With r2SCAN+D4, we obtain for LaAc3Te6 (R-3c) an atomic volume of 37 Å³ per atom.
Calculations on PaO2 (Fm-3m) with DFT (r2SCAN) yield an atomic volume of 13 Å³ per atom. In experiments on it, the volume is 14.00 Å³/atom (diffraction).
With DFT (r2SCAN), we obtain for Eu2RhSi3 (Pmm2) an atomic volume of 21 Å³ per atom.
With r2SCAN+rVV10, we obtain for Pb2SbTe2 (R-3m) an atomic volume of 33 Å³ per atom.
With r2SCAN+rVV10, we obtain for CuPtF6 (P-1) an atomic volume of 12 Å³ per atom. As measured, it has a volume of 12.28 Å³/atom (diffraction).
Calculations on LaThPSe3 (P21/m) with r2SCAN+rVV10 yield an atomic volume of 25 Å³ per atom.
Calculations on Cs3NiO4 (I-42m) with r2SCAN+U yield an atomic volume of 24 Å³ per atom.
Calculations on Ca2P2Se6 (P21/c) with DFT (r2SCAN) yield an atomic volume of 25 Å³ per atom. When it is measured, the volume is 24.90 Å³/atom (diffraction).
With r2SCAN+rVV10, we obtain for Rb2S2 (Immm) an atomic volume of 36 Å³ per atom. Experimentally, Rb2S2 (R-3m) has a volume of 39.38 Å³/atom (diffraction).
Calculations on Cs3SbS4 (P-421c) with DFT (r2SCAN) yield an atomic volume of 38 Å³ per atom. In the lab, Cs3SbS4 (Pnma) shows a volume of 36.21 Å³/atom (298 K, diffraction).
Calculations on CaIn2Te4 (I-4) with r2SCAN+rVV10 yield an atomic volume of 36 Å³ per atom.
With r2SCAN+rVV10, we obtain for Ge3C8F6 (R3) an atomic volume of 15 Å³ per atom.
With DFT (r2SCAN), we obtain for β-Au2CuAl an atomic volume of 15 Å³ per atom.
With r2SCAN+rVV10, we obtain for Th2CS2 (P-3m1) an atomic volume of 25 Å³ per atom.
Calculations on CaAg2ZrF8 (I-4) with DFT (r2SCAN) yield an atomic volume of 14 Å³ per atom.
With PBE+U, we obtain for ilmenite NiMnO3 (R-3) an atomic volume of 10 Å³ per atom.
With DFT (r2SCAN), we obtain for Ba2Y5H12 (I4/mmm) an atomic volume of 15 Å³ per atom.
Calculations on CaCu5 (P6/mmm) with DFT (r2SCAN) yield an atomic volume of 15 Å³ per atom.
Calculations on Sc2Pt3Ga (P-3m1) with DFT (r2SCAN) yield an atomic volume of 17 Å³ per atom.
Calculations on AgPaSe3 (R3c) with r2SCAN+rVV10 yield an atomic volume of 26 Å³ per atom.
With r2SCAN+U, we obtain for FeO(OH) (Cc) an atomic volume of 13 Å³ per atom. Measurements on FeO(OH) (Cmc21) find a volume of 9.32 Å³/atom (diffraction).
Calculations on NaCoIn5 (P4/mmm) with DFT (r2SCAN) yield an atomic volume of 22 Å³ per atom.
With DFT-PBE, we obtain for GdAlO3 (R-3c) an atomic volume of 11 Å³ per atom. Experimentally, GdAlO3 (Pnma) has a volume of 10.38 Å³/atom (295 K, diffraction).
Calculations on Cs2NaGaF6 (P-3m1) with DFT (r2SCAN) yield an atomic volume of 19 Å³ per atom.